First-principles data

At the PBE level, a fluorine-on-oxygen substitution (F_{O}) in beta-NOTa in P2_1/c, no. 14 (1 in 8) shows a calculated largest energy gap near the Fermi level of 1.882 eV and a calculated energy gap between occupied and unoccupied states of 0.000 eV. In experiments on undoped NOTa (P21/c), the band gap is 2.37 eV (powder, optical). According to HSE06@PBE, the (110) surface of O2Si in C222_1, no. 20 (4.4 Å film) has a calculated Eg^dir of 7.472 eV. Experimentally, bulk O2Si (P42/mnm) has an optical gap of 8.75 eV (single crystal, 290 K, optical absorption threshold).